At the rev-vdW-DF2 level, NbTaS2Se2 (space group P3m1) shows a V/N of 20.8 Å³ per atom.
According to DFT-PBEsol, W₄Ta₃ (space group C2/m, #12) has a V/N of 16.4 Å³ per atom.
At the DFT-PBE level, orthorhombic lanthanum scandate (space group Pnma, #62) shows a V/N of 13.6 Å³ per atom. Experiment gives LaScO3 (Pnma) a volume of 13.31 Å³/atom (diffraction).
At the DFT-r2SCAN level, SnSi₅C₆ (space group Cm, #8) (-3.6% biaxial strain in the (001) plane) shows a V/N of 10.6 Å³ per atom.
According to DFT (LDA), SiGe (space group P6₃mc, #186) has a V/N of 20.6 Å³ per atom.
At the EAM (force field) level, CoNiCu₂ (space group Pmm2, #25) shows a V/N of 11.4 Å³ per atom.
According to PW91, zinc-blende gallium antimonide (space group F4̄3m, #216) has a V/N of 29.8 Å³ per atom.
At the DFT-PBE level, LiCaAlF6 (space group P312) shows a V/N of 12.1 Å³ per atom. As measured, LiCaAlF6 (P-31c) has a volume of 11.63 Å³/atom (diffraction).
According to DFT-PBEsol, In₆P₅As (space group C222, #21) (+2% biaxial strain in the (001) plane) has a V/N of 26.2 Å³ per atom.
At the PET-OMAD-S (machine-learned potential) level, Sc₇InN₈ (space group C2/m, #12) (+0.75% uniaxial strain along [010]) shows a V/N of 11.4 Å³ per atom.
At the DFT (LDA) level, gallium nitride (space group P6₃/mmc, #194) shows a V/N of 14.7 Å³ per atom. In experiments on GaN (P63mc), the volume is 11.52 Å³/atom (diffraction).
According to DFT-PBEsol, Ga₃NO₃ (space group P6₃/m, #176) (-2.4% biaxial strain in the (10-10) plane) has a V/N of 12.7 Å³ per atom.
According to DFT-PBE, Al2NP (space group R3m) (+0.75% biaxial strain in the (0001) plane) has a V/N of 15.5 Å³ per atom.
According to PET-OMat-S+D3(BJ) (machine-learned potential), PbTiCl₆ (space group R3, #146) has a V/N of 27.6 Å³ per atom.
According to DFT-PBE, LuYOsZn (space group F4̄3m, #216) has a V/N of 20.3 Å³ per atom.
According to DFT-PBEsol, MgPbS₂ (space group Pmmn, #59) has a V/N of 21.7 Å³ per atom.